Formula; Space group; Case; experimental value; Method; Calculated smallest direct gap [eV]
Cs2Se; Pnma; (001) surface, 10.7 Å film; -; HSE06@PBE; 2.375
orthorhombic TiCaO3; -; -; smallest direct gap = 3.5 eV (orthorhombic perovskite, Gamma-Gamma, approximate); GLLB-SC; 4.573
monoclinic Al3BP4(010) surface; Cm, No. 8; 3.7 Å film; -; PBE0@PBE; 3.411
trigonal Bi2Mg2Ca(0001) surface; P-3m1, No. 164; 7.6 Å film; -; DFT (PBEsol); 0.738
rhombohedral SbI3; R-3; sheet, 1 layer; bulk SbI3 (R-3): band gap = 2.3 eV; hybrid DFT (HSE06); 2.915
orthorhombic InBr; Cmcm, No. 63; two-dimensional (2D) nanosheet, 2 layers; bulk InBr (Cmcm): smallest direct gap = 2.33 eV (2 K, polarised reflection); DFT (LDA); 1.577
3R-WS2; -; two-dimensional (2D) nanosheet, 2 layers; bulk WS2 (3R, R3m): smallest direct gap = 2.06 eV (77 K, A exciton transition energy, exciton binding not added); DFT (PBE); 1.792
In2GaP3; Imm2; (010) surface, 12.1 Å film; -; WC; 1.130